Simulation summary

Calculations on In2VO8P (Amm2) with r2SCAN yield a crystal density of 4.74 g/cm³, an energy above the convex hull of competing phases of 16 meV per atom and a cohesive energy of 5.22 eV atom⁻¹. With r2SCAN, we obtain for Al3GaCuLi3Ge8N16 (P1) a shear modulus μ of 104 GPa and a tensile modulus of 260 GPa. With r2SCAN, we obtain for RhIn (P4/mmm) a mean atomic volume of 16.4 A^3/atom. Experiment gives RhIn (Pm-3m) a volume of 16.32 Å³/atom (diffraction). With PBEsol, we obtain for Al2W4Ti5B4C5 (P63/mmc) a shear modulus μ of 171 GPa and a tensile modulus of 419 GPa. Calculations on Mo2K2O7 (P-1) with PBEsol yield a mean atomic volume of 15.8 A^3/atom. Experiment gives it a volume of 15.79 Å³/atom (diffraction). Calculations on TiNa2GeO5 (P4/nmm) with HSE06 yield a calculated bandgap energy of 5.33 eV. With HSE06, we obtain for Pb5O8 (R-3m) an enthalpy of formation of -0.83 eV atom⁻¹. Calculations on RbCsSiTe3 (P-1) with r2SCAN+rVV10 yield an area-averaged γ of the equilibrium crystal shape (ECS) of 0.19 J/m2, a percentage of total facet area from the dominant form in the equilibrium morphology of 22 %, an equilibrium morphology flatness of 1.24, an elongation of the Wulff shape of 1.13, a sphericity Ψ of the equilibrium particle shape of 0.90 and an energy of formation for a particle 5 nanometres in size of -0.748 eV atom⁻¹. With r2SCAN+rVV10, we obtain for Li4Ag5CuCd4In10S24 (P-4) a compression modulus of 55 GPa. Calculations on Sr2CdP2O8 (R3) with r2SCAN yield a total magnetic moment per atom of 0.00 μB/atom. With r2SCAN, we obtain for La2Ru2Ga3 (P-1) a shear modulus μ of 31 GPa and a tensile modulus of 83 GPa. Calculations on MoW3S8 (P-6m2) with r2SCAN+rVV10 yield a total magnetic moment per atom of 0.00 μB/atom. Calculations on Sr7ZrB6O18 (R-3) with r2SCAN yield an ε_elec from r2SCAN of 3.00. Calculations on GaSbO3 (R-3) with HSE06 yield a calculated lowest direct bandgap of 4.42 eV and a bandgap calculated with spin–orbit coupling (SOC) of 4.06 eV. Calculations on RaTi3Bi5 (P6/mmm) with r2SCAN+rVV10 yield an enthalpy of formation of -0.47 eV atom⁻¹. With r2SCAN+rVV10, we obtain for the (210) surface of Ag8PbMg25In6Te40 (P-4) a surface formation energy of 0.51 J/m2. With HSE06, we obtain for In5As4P (R3m) a calculated bandgap energy of 0.50 eV. With PBEsol, we obtain for Pd2RhTe2Se (Pnma) a shear modulus μ of 20 GPa and a tensile modulus of 58 GPa. With r2SCAN, we obtain for Au2CuZr6 (I4/mmm) a shear modulus μ of 47 GPa and a tensile modulus of 125 GPa. Calculations on CrScO3 (R3c) with HSE06 yield an enthalpy of formation of -3.01 eV atom⁻¹. With r2SCAN+rVV10, we obtain for ZnInI3 (Pmma) a crystal density of 5.09 g/cm³, an energy above the convex hull of competing phases of 35 meV per atom and a cohesive energy of 2.31 eV atom⁻¹. With HSE06, we obtain for smithsonite (ZnCO3) (R-3c) a minimum vertical separation between the two lowest conduction bands near the CBM (HSE06, up to 5 eV) of 0.13 eV. Calculations on Nb2O3(CO3)2 (C2/m) with r2SCAN yield an energy above the convex hull of competing phases of 23 meV per atom. Calculations on Al4Cu4Si7Se10S8 (P1) with r2SCAN yield a mean atomic volume of 22.6 A^3/atom.